First-principles data

Formula  Symmetry  Case  observed  Method  Remark  Result
titanium(III) nitride  -  (001) surface plane, 8.5 Å thick  -  r²SCAN  -  surface energy σ 1.54 J m-2
willemite-II trisilicon tetranitride  -  substitutional C on the N site, 1 of 16 replaced  undoped Si3N4 (amorphous): band gap 5.0 eV (298 K)  PBE0@PBE  doubtful  calculated maximum gap around the Fermi energy 2.977 eV; net spin magnetization integrated over the cell 1 Bohr magnetons
indium aluminum arsenide (In$_2$AlAs$_3$)  Cc  -  -  PBE  -  a-axis lattice constant 7.376 Å; unit-cell parameter b 12.79 Å; lattice parameter c 7.372 Å; theoretical density 4.871 g cm⁻³; nearest-neighbor distance averaged over all atoms 2.546 Å; β (conventional cell) 109.3 degrees
magnesium monoxide  -  -  formation enthalpy -143.84 kcal/mol (periclase)  LDA  -  ΔH$_f$ -3.14 eV/atom
Bi2Te2S  -  sheet  -  PBEsol  -  a-axis lattice constant 4.217 Å; nearest-neighbor distance averaged over all atoms 2.996 Å; out-of-plane distance between the outermost atoms 7.007 Å; average distance from S to its 6 nearest neighbors 2.981 Å
ordered W$_{0.75}$Mo$_{0.25}$Si$_2$  Cmmm  -  -  PBE  -  bulk elastic modulus 215 GPa
tungsten molybdenum carbide (WMo$_6$C$_7$)  P$\bar{6}$m2  -  -  PBEsol  -  ΔH$_f$ -0.23 eV/atom
Au$_3$TaS$_2$Te$_2$  Cmm2  substitutional Nb on the Ta site, 1 in every 4, with -0.8% equibiaxial strain parallel to (010) in the ordered crystal's frame  -  LDA  -  substitutional energy -0.20 eV
Ta$_2$Te$_2$SeS  P3m1  -  -  PBE+D3(BJ)  -  V/N 22.5 A^3/atom
mohite (dicopper tin trisulfide)  -  (010) surface plane, 17.2 Å thick  -  HSE06  -  electron affinity χ 4.74 eV
Mg-Cd compound Mg$_5$Cd  P$\bar{6}$2m  -  -  PET-MAD-S 1.6 (machine-learned potential)  -  transverse sound velocity v$_t$ of the polycrystalline aggregate 2.641 km/s; Debye characteristic temperature from elastic data 313.4 K
tungsten molybdenum carbide (WMo$_2$C$_3$)  P$\bar{6}$m2  neutral N interstitial, pure-element reservoirs, 24-atom supercell  -  r²SCAN  -  formation enthalpy 3.88 eV
zinc-blende GaP  F-43m  -  a = 5.451 Å (zincblende, 298 K), density 4.13 g/cm³ (theoretical density)  PBEsol  -  a-axis lattice constant 5.443 Å; theoretical density 4.148 g cm⁻³; nearest-neighbor distance averaged over all atoms 2.357 Å; minimum atomic pair distance r$_{min}$ 2.357 Å
B1 magnesium selenide  -  (001) surface plane, 16.3 Å thick  -  revPBE  -  surface energy σ 0.24 J m-2
corundum-type indium sesquioxide  -  (0001) surface plane, 4.8 Å thick  -  PBEsol  -  surface energy σ 1.25 J m-2
Mg-Pb compound MgPb  Pmma  (001) surface plane, 5.3 Å thick  -  PBE  doubtful: it includes the strain energy of another functional's geometry  surface energy σ 0.35 J m-2
LiAlO2  P41212  (001) surface, 4.7 Å film  -  WC  -  VBM depth below vacuum 6.10 eV
ordered CrP$_{0.5}$As$_{0.5}$  Pmn2$_1$  -  -  PW91  -  density of electronic states g(E) within roughly 0.2 eV on either side of the Fermi level 0.922 states/eV per atom
4H-Ge  P63/mmc  -  Ge (Fd-3m): volume 22.63 Å³/atom (diffraction)  MACE-MPA-0 (machine-learned potential)  -  V/N 23.5 A^3/atom
Hf$_4$CN$_3$  R$\bar{3}$m  substitutional B on the N site (site 1 of 2), 8.33% B doping  -  PBEsol  -  a-axis lattice constant 3.212 Å; lattice parameter c 31.41 Å; average nearest-neighbor distance at the 6-coordinate dopant site 2.285 Å; volume change per atom 1.202 %
manganese monophosphide  Pnma  (100) surface plane, 5.1 Å thick  -  PBEsol  -  density of electronic states g(E) within roughly 0.2 eV on either side of the Fermi level 0.711 states/eV per atom; spin polarisation near the Fermi level -16.68 %; maximum spin magnetic moment on a single atom 2.184 Bohr magnetons
L21 VCo$_2$Si  -  (110) surface plane, 4.0 Å thick  -  PBE  -  electron work function 4.66 eV
yttrium aluminum nitride (Y$_3$AlN$_4$)  R$\bar{3}$m  substitutional C on the N site (next to 6 Y), 1 of 16 replaced  -  PBEsol  doubtful: the moment doesn't fit the electron count, so bands are partly filled on this k-mesh  net spin magnetization integrated over the cell 0.719 Bohr magnetons; maximum spin magnetic moment on a single atom 0.296 Bohr magnetons
InGaAsSb  R3m  (11$\bar{2}$0) surface plane, 8.8 Å thick  -  PBE  -  calculated band gap 0.72 eV
La3ScO6  R3  -  -  SevenNet-l3i5+D3(BJ) (machine-learned potential)  -  V/N 15.6 A^3/atom
GaAlNP  R3m  (11$\bar{2}$0) surface plane, 3.5 Å thick  -  PBE+D4  -  VBM depth below vacuum 4.87 eV
copper thallium telluride (Cu$_2$TlTe$_2$)  I4/mmm  (101) surface plane, 3.9 Å thick  -  PBE  -  electron work function 4.93 eV
ordered Zr$_{0.5}$Ti$_{0.5}$Si$_2$  Amm2  neutral interstitial Zr, 30-atom simulation cell  -  PBEsol  -  maximum displacement of a host atom from its unrelaxed position 3.942 Å
LiSrSbS3  P21/c  (001) surface, 12.1 Å film  -  PET-OMat-S (machine-learned potential)  -  surface energy σ 0.29 J m-2
ordered Ga$_{0.5}$Al$_{0.5}$N  Pmn2$_1$  (100) surface plane, 9.4 Å thick  -  PBE+D3  -  electron affinity χ 3.38 eV
cassiterite (tin(IV) oxide)  -  neutral Sn vacancy, 24-atom simulation cell  -  WC  -  net spin magnetization integrated over the cell 3.942 Bohr magnetons; maximum spin magnetic moment on a single atom 0.564 Bohr magnetons
Nb$_2$CSn MAX phase  P6$_3$/mmc  substitutional N on the C site, 12.5% N doping  -  LDA  -  density of electronic states g(E) within roughly 0.4 eV on either side of the Fermi level 0.495 states/eV per atom